DFT-r2SCAN run on SnO (Pmn2_1), -2% biaxial strain parallel to (001) finished: theoretical minimum vertical band gap = 2.162 eV; vs measured: unstrained SnO (P4/nmm): smallest direct gap = 2.27 eV
DFT-HSE06 run on BeZnSi2Sb3P (P1) finished: theoretical minimum vertical band gap = 1.306 eV
PBEsol+U run on SnCdZn6Se8 (P-42m) (remark: doubtful: the gap is so narrow that the bands may be crossed or inverted) finished: theoretical minimum vertical band gap = 1.084 eV
DFT-r2SCAN run on Ba3Ga2O6 (I4/mmm), in the Ba3In2O6 lattice finished: theoretical minimum vertical band gap = 1.409 eV
mBEEF run on Zn4SSe2Te (Pmm2) finished: theoretical minimum vertical band gap = 1.739 eV
revPBE0 run on ordered AlP0.5Sb0.5 (P3m1), ε_[11-20] = -1.5%, uniaxial finished: theoretical minimum vertical band gap = 1.597 eV
r2SCAN+rVV10+SOC run on CdIn2GeN4 (I-42m), in the ZnIn2GeN4 lattice finished: theoretical minimum vertical band gap = 0.760 eV
PBEsol0 run on SnC (P3m1), +2.4% equibiaxial strain in (0001), other strain components zero finished: theoretical minimum vertical band gap = 1.874 eV
DFT-HSE06 run on Ag3Cd2BiO6 (C2/m), -1% biaxial strain in the (010) plane (remark: doubtful) finished: theoretical minimum vertical band gap = 0.912 eV
LMBJ run on Mg3Hf2TiIr3Al3 (Imm2), +1.5% biaxial strain in the (001) plane finished: theoretical minimum vertical band gap = 1.320 eV
LDA (VWN) run on SiC (P-6m2), 3 GPa finished: theoretical minimum vertical band gap = 1.781 eV; vs measured: SiC (3C, F-43m) at ambient pressure: smallest direct gap = 6.0 eV (298 K)
HSE06+D3 run on NaBO2 (C2/c) finished: theoretical minimum vertical band gap = 6.837 eV
DD-RSH-CAM run on CsHF (C2/m), 1.5 GPa finished: theoretical minimum vertical band gap = 10.75 eV
Hartree-Fock run on GaAl5P5As (Cm), 1 GPa finished: theoretical minimum vertical band gap = 8.117 eV
evGW0@r2SCAN run on ScZnAlO4 (Imma) finished: theoretical minimum vertical band gap = 5.879 eV
HISS run on CuBS2 (I-42d) finished: theoretical minimum vertical band gap = 3.234 eV; vs measured: optical gap = 3.61 eV (at an unstated temperature, by diffuse reflectance, on a powder)
DFT-HSE06 run on Ca2GaIO6 (R3) finished: theoretical minimum vertical band gap = 4.688 eV
DFT-HSE06 run on BeZn2Te3 (P3m1) finished: theoretical minimum vertical band gap = 2.736 eV
GW (G0W0 from HSE06) run on Y2WN4 (Fddd) finished: theoretical minimum vertical band gap = 2.329 eV
DD-RSH-CAM run on SrClBr (R-3m) finished: theoretical minimum vertical band gap = 7.872 eV
DFT-HSE06 run on InAl4P3As2 (R3m), 1.5 GPa finished: theoretical minimum vertical band gap = 2.653 eV
LC-ωPBE+SOC run on bixbyite Al2O3 (Ia-3) finished: theoretical minimum vertical band gap = 13.13 eV; vs measured: Al2O3 (sapphire, R-3c): band gap = 9.0 eV (300 K)
DFT-r2SCAN run on GaB2NAs2 (P3m1), 6 GPa finished: theoretical minimum vertical band gap = 0.391 eV
HSE12s run on MgPb2I6 (C2/m), ε_[010] = -1.5%, uniaxial finished: theoretical minimum vertical band gap = 3.310 eV
PBEsol0 run on ordered In0.2Al0.8Sb (Imm2) finished: theoretical minimum vertical band gap = 2.234 eV
DD-RSH-CAM run on Zn4OS3 (Pmn2_1) finished: theoretical minimum vertical band gap = 3.655 eV
DFT-PBEsol run on MgSiO3 (R3c), 4.5 GPa finished: theoretical minimum vertical band gap = 5.790 eV; vs measured: MgSiO3 (enstatite, Pbca) at ambient pressure: band gap = 8.8 eV (300 K, normal-incidence specular reflectance)
DFT-HSE06 run on AcSBr (P4/nmm), +2.4% uniaxial strain along [001] finished: theoretical minimum vertical band gap = 4.432 eV, strain energy per atom = 4.216 meV per atom, uniaxial stress (+ tensile, − compressive) = 1.755 GPa
DFT-r2SCAN run on Ag2PbSiS2Se2 (Fmm2) finished: theoretical minimum vertical band gap = 1.338 eV
M06-SX run on NS (P21/c), at 3 GPa (remark: doubtful: a label or description may not fit the structure that was computed) finished: theoretical minimum vertical band gap = 3.508 eV
WC run on Na2Ag2TiS4 (C222) finished: theoretical minimum vertical band gap = 1.510 eV
DFT-HSE06 run on NbIrSn (F-43m), +1.6% biaxial strain parallel to (001) finished: theoretical minimum vertical band gap = 1.664 eV